Within DFT (r2SCAN), CaPtSi3 (I4mm) is found to have a magnetic moment of 0.0 μB per atom.
Na2O (Fm-3m) was studied in hybrid DFT (HSE06), where its formation energy equals -1.2 eV per atom. In the lab, it shows a formation enthalpy of -414.22 kJ/mol (298.15 K).
CaZr(BO3)2 (P63/m) was studied in DFT (r2SCAN), where its formation energy equals -3.1 eV per atom.
orthorhombic FeV2SbO8 (#44) was studied in r2SCAN+U, where its calculated band gap equals 1.1 eV.
Within r2SCAN+rVV10, Dy3TiBi5 (Pnma) is found to have a density of 9.76 g/cm³, an energy above competing phases of 288 meV/atom and a states at Fermi level of 0.26 per eV per atom.
hexagonal Y3NiAl3Ge2 (#189) was studied in DFT (r2SCAN), where its volume equals 19 Å³ per atom. In experiments on Y3NiAl3Ge2 (P-62m), the volume is 19.31 Å³/atom (diffraction).
Within DFT (r2SCAN), orthorhombic CsKO (#63) is found to have a calculated band gap of 1.7 eV.
CoNiSi (P63/mmc) was studied in DFT (r2SCAN), where its largest atomic moment equals 1.37 μB and its size of the spin polarisation at Fermi level equals 0.0 %.
hexagonal AgTaS2 (#194) was studied in r2SCAN+rVV10, where its density equals 7.86 g/cm³, its cohesive energy equals 5.32 eV/atom and its states at Fermi level equals 0.138 per eV per atom.
Within DFT (r2SCAN), RbO3 (P21) is found to have a density of 3.15 g/cm³, an energy above competing phases of 48 meV/atom and a cohesive energy of 2.98 eV/atom.
Within DFT (r2SCAN), rhombohedral Fe4CoNiIr2 (#166) is found to have a magnetic moment of 2.2 μB per atom.
monoclinic Na5OsO6 (#12) was studied in DFT (r2SCAN), where its magnetic moment equals 0.1 μB per atom.
Within r2SCAN+U, monoclinic Li2Mn3O7 (#12) is found to have a largest atomic moment of 2.68 μB, a magnetisation of 0.00 T and a lead of parallel spins over the best other order of -20 meV per magnetic atom.
Within DFT (r2SCAN), tetragonal Zr3Rh (#121) is found to have a bulk modulus of 116 GPa.
Ag5CuPt2O8 (C2/m) was studied in r2SCANh, where its calculated band gap equals 1.0 eV.
Cs2MnS2 (Ibam) was studied in r2SCAN+rVV10, where its spin polarisation of a current along its best direction equals 0.0 %, its largest altermagnetic splitting equals 0.00 eV and its mean altermagnetic splitting equals 0.000 eV.